{"compound": "tetragonal ordered Cd0.25Zn0.75Te", "space_group": "I-42m, #121", "method": "PBEsol", "atomic volume [Å³ per atom]": 29.4}
{"compound": "triclinic C10H12Br2CuN4O2", "space_group": "P-1, #2", "system": "pressure: 4 GPa", "method": "r²SCAN+D3(BJ)", "remark": "doubtful: two programs disagree under rVV10", "unit-cell edge length a [Å]": 3.574, "minimum distance from Cu to its nearest neighbors [Å]": 1.995, "maximum first-shell Cu–neighbour separation r_max [Å]": 1.995, "experiment": "C10H12Br2CuN4O2 (P-1): a = 3.926, b = 7.471, c = 11.568 Å (single crystal, 123 K, single-crystal X-ray diffraction, on the paper's own axes)"}
{"compound": "trigonal Sr2SH2", "space_group": "P-3m1, #164", "system": "+2.25% shear, axes [1-100] and [0001]", "method": "WC", "median optical transition energy [eV]": 6.230}
{"compound": "monoclinic In2AlCu3Ir6", "space_group": "C2/m, #12", "method": "PET-OMat-S (machine-learned potential)", "Hill shear modulus [GPa]": 64.14, "isotropic Young's modulus in the Voigt–Reuss–Hill (VRH) scheme [GPa]": 172.8, "Poisson's ratio (Hill)": 0.347, "speed of sound (longitudinal, polycrystalline) [km s⁻¹]": 4.282, "speed of sound (shear waves, polycrystal) [km s⁻¹]": 2.074, "Debye temperature from elastic constants [K]": 282.3}
{"compound": "triclinic C12H8N2O4", "space_group": "P-1, #2", "method": "DD-RSH-CAM", "calculated minimum direct band gap [eV]": 4.953}
{"compound": "monoclinic C10F8N2", "space_group": "P2_1/c, #14", "method": "rVV10", "lowest q = 0 optical phonon frequency ν_opt (minus sign if imaginary) [1/cm]": 19.84}
{"compound": "orthorhombic AlGa4B3Sb8", "space_group": "Pmm2, #25", "method": "PBEsol", "E_form [eV atom⁻¹]": 0.20}
{"compound": "PbGeTeO6", "space_group": "P-6c2", "method": "r2SCAN", "electron effective mass [m0]": 0.41}